{"formula": "Pb8S2Se3Te3", "sg": "Pmm2", "xc": "GGA-PBE", "remark": "doubtful", "average electron effective mass [mₑ]": 1.00}
{"formula": "HgCoAsBr", "sg": "P3m1", "xc": "LDA", "average vF [10⁵ m/s]": 2.963}
{"formula": "Mo3S4Se2", "case": "two-dimensional crystal, both in-plane lattice constants changed by +0.5%", "xc": "GFN1-xTB (tight binding)", "lowest optical-branch frequency at the BZ center (negative for an imaginary mode) [cm⁻¹]": 86.77}
{"formula": "ordered Ge1.5Sn1.5N4", "sg": "P-6", "xc": "PET-OMAD-S+D3(BJ) (machine-learned potential)", "remark": "without LO-TO splitting", "ω_max(Γ) [cm⁻¹]": 838}
{"formula": "NbP", "sg": "I41md", "case": "-2% biaxial strain in the (110) plane", "xc": "GGA-PBEsol", "lattice parameter along the a axis [Å]": 3.301, "c lattice constant [Å]": 11.06, "crystallographic density Dx [g/cc]": 6.832, "mean distance to the closest neighbouring atom [Å]": 2.470, "shortest Nb nearest-neighbour distance [Å]": 2.470, "d_max from Nb to its first coordination shell [Å]": 2.533, "measured": "unstrained NbP (NbAs type, I41md): a = 3.33, c = 11.38 Å; unstrained NbP (tetragonal, I41md): density = 6.5 g/cm³ (298 K)"}
{"formula": "CdZnO2", "sg": "P3m1", "xc": "revPBE", "average volume per atom [A^3/atom]": 14.7}
{"formula": "Al3PAs2", "sg": "I-4m2", "xc": "optB88-vdW", "lowest optical-branch frequency at the BZ center (negative for an imaginary mode) [cm⁻¹]": 95.86}
{"formula": "AgPd2Sn", "sg": "Pmm2", "xc": "GGA-PBEsol", "average volume per atom [A^3/atom]": 16.3}
{"formula": "GaAlN2", "sg": "P3m1", "xc": "GGA-PBE", "average electron effective mass [mₑ]": 0.27}
{"formula": "Sb2WO6", "sg": "Aea2", "case": "+2% equibiaxial strain in (010)", "xc": "GGA-PBEsol", "average volume per atom [A^3/atom]": 13.6, "measured": "unstrained Sb2WO6 (P-1): volume = 14.04 Å³/atom (295 K, diffraction)"}
{"formula": "tetragonal TiPbO3", "sg": "P4mm", "case": "+3% equibiaxial strain in (110)", "xc": "GGA-PBEsol", "lowest optical-branch frequency at the BZ center (negative for an imaginary mode) [cm⁻¹]": 82.42, "average high-frequency dielectric constant": 6.850, "n_avg (long-wavelength limit, mean over directions)": 2.617, "measured": "unstrained TiPbO3 (P4mm): electronic permittivity = 6.25, refractive index = 2.6977 (at 589 nm)"}
{"formula": "Al2SbBr", "sg": "P-6m2", "case": "on the lattice of Ga2SbBr", "xc": "r²SCAN+rVV10", "DOS near EF (about ±0.2 eV) [states/eV per atom]": 0.219}